Computed values

cubic double perovskite Sr₂AlSbO₆ / r2SCAN / enthalpy of formation: -2.79 eV atom⁻¹
RbAlSiS₄ (I222) / PBEsol / enthalpy of formation: -1.09 eV atom⁻¹
ThTe₂Br₂ (P1̄) / r²SCAN+D4 / enthalpy of formation: -1.44 eV atom⁻¹
Li2TbIn (Fm-3m) / PBEsol / enthalpy of formation: -0.32 eV atom⁻¹
RbNbO3 (R3m) / HSE06 / enthalpy of formation: -2.51 eV atom⁻¹
Zn₂CoMoO₆ (R3) / r²SCAN+U / enthalpy of formation: -1.68 eV atom⁻¹
CaCu3Zn2 (Cccm) / r2SCAN / enthalpy of formation: -0.20 eV atom⁻¹
ordered GeTe₀.₈Se₀.₂ (R3m) / r²SCAN+D4 / enthalpy of formation: -0.06 eV atom⁻¹
Mg5Sn3 (P4/nmm) / r2SCAN / enthalpy of formation: -0.19 eV atom⁻¹
PbGe3Se4 (P-6m2) / vdW-DF3-opt2 / enthalpy of formation: -0.25 eV atom⁻¹
ScTiGe (P4/nmm) / PBEsol / enthalpy of formation: -0.77 eV atom⁻¹
La₃DyC₈ (P4/mmm) / r2SCAN / enthalpy of formation: -0.30 eV atom⁻¹
KCoO₂ (P6₃/mmc) / r²SCAN+rVV10 / enthalpy of formation: -1.48 eV atom⁻¹
Li7B2 (Pmmn) / r2SCAN / enthalpy of formation: -0.09 eV atom⁻¹
RbZn₂As₂H (I4mm) / r2SCAN / enthalpy of formation: -0.34 eV atom⁻¹
yttrium dicarbide (Pa3̄) / r2SCAN / enthalpy of formation: -0.04 eV atom⁻¹ [measured: YC2 (I4/mmm): formation enthalpy -90.9 kJ/mol (give or take 0.059, at 298 K, by Knudsen effusion mass spectrometry)]
TcIr₃PtBe₃ (P4mm) / r2SCAN / enthalpy of formation: -0.58 eV atom⁻¹
calcia (P6₃/mmc) / r2SCAN / enthalpy of formation: -3.19 eV atom⁻¹ [measured: CaO (NaCl type, Fm-3m): formation enthalpy -635.5 kJ/mol, or -3.293 eV/atom]
Hf₂TcIr (P4/mmm) / r2SCAN / enthalpy of formation: -0.90 eV atom⁻¹
CaIn₂ (P6₃/mmc) / r2SCAN / enthalpy of formation: -0.59 eV atom⁻¹
tetradymite-type Sb₂Te₂Se (R3̄m) / vdW-DF3-opt2 / enthalpy of formation: -0.18 eV atom⁻¹
LiTcSn₄ (I4/mcm) / r²SCAN+rVV10 / enthalpy of formation: -0.14 eV atom⁻¹
Zr₃B₄C (R3̄m) / r2SCAN / enthalpy of formation: -1.02 eV atom⁻¹
BeZr₃N₄ (R3m) / r2SCAN / enthalpy of formation: -1.64 eV atom⁻¹